Computed values

When Ba2SnTiO6 [Fm-3m] is calculated with r2SCAN+rVV10, the calculated minimum direct energy gap is 3.503 eV. When tetragonal barium titanate [No. 99] (uniaxially strained by -1% along [100]) is calculated with DFT-PBE, the calculated minimum direct energy gap is 2.420 eV. In experiments on unstrained BaTiO3 (tetragonal, P4mm), the smallest direct gap is 3.13 eV (single crystal, 298 K, from k^2 extrapolation, optical absorption edge). When a sheet of SnS is calculated with GLLB-SC, the calculated minimum direct energy gap is 2.388 eV. When trigonal Te [P3121] is calculated with GW (G₀W₀@PBE), the calculated minimum direct energy gap is 0.485 eV. When it is measured, the band gap is 0.33 eV (hexagonal). When ordered Sn0.5Ge0.5O2 [No. 65] is calculated with HSE06@PBE, the calculated minimum direct energy gap is 2.368 eV. When double perovskite Ca2TiSiO6 is calculated with DFT-PBE, the calculated minimum direct energy gap is 2.411 eV. When Sr3ZrSn2O9 [No. 164] is calculated with PBEsol0, the calculated minimum direct energy gap is 5.403 eV. We ran DFT-PBEsol on lutetium pyrosilicate (Lu2Si2O7) [No. 12] and found that its calculated minimum direct energy gap is 4.582 eV. Experimentally, Lu2Si2O7 (C2/m) has an optical gap of 7.15 eV (10 K, exciton peak in synchrotron VUV luminescence excitation). When KNaGa2Te4 [No. 97] (uniaxially strained by +1% along [110]) is calculated with DFT-HSE06, the calculated minimum direct energy gap is 1.336 eV. When aluminum sulfide (Al2S3) [No. 167] is calculated with DFT-HSE06, the calculated minimum direct energy gap is 3.668 eV. Measurements on Al2S3 (α, P61) find a band gap of 4.1 eV (300 K). We ran r2SCAN+rVV10 on ordered Hf0.5Zr0.5S2 [No. 10] (biaxially strained by -1% in the (100) plane) and found that its calculated minimum direct energy gap is 1.175 eV. When Ga2AlNP2 [No. 44] (under 10 GPa) is calculated with HSE06@PBE, the calculated minimum direct energy gap is 1.276 eV. We ran r2SCAN+D3(BJ) on ordered MoSe1.75Te0.25 [No. 8] (+2% strain along the [001] axis, no transverse cell relaxation) and found that its calculated minimum direct energy gap is 1.149 eV. We ran HSE06@PBE on thortveitite-type In2Ge2O7 [C2/m] (+1% uniaxial strain along [001], other dimensions held) and found that its calculated minimum direct energy gap is 3.683 eV. In the lab, unstrained In2Ge2O7 (C2/m) shows a band gap of 4.43 eV. We ran DFT (LDA) on Cs4BiNbCl12 [P-3m1] and found that its calculated minimum direct energy gap is 0.893 eV. When ferroelectric lithium tantalate is calculated with HSEsol, the calculated minimum direct energy gap is 5.182 eV. As measured, LiTaO3 (R3c) has a smallest direct gap of 4.9 eV (298 K). When Mg2Cd4ZnS7 [No. 166] (biaxially strained by -1% in the (0001) plane) is calculated with RPBE, the calculated minimum direct energy gap is 0.787 eV. We ran HSE06@PBE on ordered AlP0.375As0.625 [No. 6] (uniaxially strained by -2.4% along [001]) and found that its calculated minimum direct energy gap is 1.968 eV. When InGaPAs [No. 160] (+1.5% biaxial (0001) strain at constant perpendicular cell length) is calculated with MS2, the calculated minimum direct energy gap is 0.296 eV. We ran PBE0 on zinc-blende gallium phosphide and found that its calculated minimum direct energy gap is 3.467 eV. When GaP (F-43m) is measured, the smallest direct gap is 2.78 eV (zincblende, 300 K, at zone centre). We ran HSE06@PBE on willemite-II silicon nitride (uniaxially strained by -1.5% along [001]) and found that its calculated minimum direct energy gap is 5.680 eV. Experiment gives unstrained Si3N4 (cubic spinel, Fd-3m) a band gap of 4.8 eV (powder, soft X-ray absorption and emission spectroscopy). We ran DFT-HSE06 on R8 Si [R-3] (remark: doubtful: the gap is so narrow that the bands may be crossed or inverted) and found that its calculated minimum direct energy gap is 1.260 eV. In the lab, Si (Fd-3m) shows a smallest direct gap of 3.3 eV (approximate direct optical transition threshold). We ran DFT (LDA) on LiGaCl4 [C2/m] and found that its calculated minimum direct energy gap is 2.971 eV. When a 2D sheet of ordered InSe0.5S0.5 is calculated with DFT-PBE, the calculated minimum direct energy gap is 1.946 eV. We ran PW91 on AgReS4 [No. 141] and found that its calculated minimum direct energy gap is 1.304 eV. When SnGeTe2 [R-3m] is calculated with DFT-HSE06, the calculated minimum direct energy gap is 0.401 eV. When a sheet of Sn2ZrPtS4Se4 (+0.75% uniaxial strain in its plane, at right angles to a shortest lattice vector) is calculated with DFT-PBEsol, the calculated minimum direct energy gap is 0.580 eV. When rock-salt MgS [Fm-3m] is calculated with DFT-PBEsol, the calculated minimum direct energy gap is 3.706 eV. When SnGe3HfSiN8 [No. 6] is calculated with PBE0@PBE, the calculated minimum direct energy gap is 3.493 eV. We ran DFT-PBEsol on La2ScAlO6 [R-3] (-0.8% biaxial strain in the (0001) plane) and found that its calculated minimum direct energy gap is 4.394 eV. We ran DFT-PBEsol on cinnabar-type cadmium telluride (constrained to the HgTe lattice) and found that its calculated minimum direct energy gap is 0.198 eV. In experiments on unstrained CdTe (zincblende, F-43m), the band gap is 1.43 eV (298 K). We ran HSE06@PBE on ordered GaTe0.5Se0.5 [No. 187] (biaxially strained by -2% in the (0001) plane) and found that its calculated minimum direct energy gap is 1.237 eV. When GaTe0.5Se0.5 (alloy, monoclinic, C2/m) is measured, the band gap is 1.8 eV (nanostructure, photoluminescence).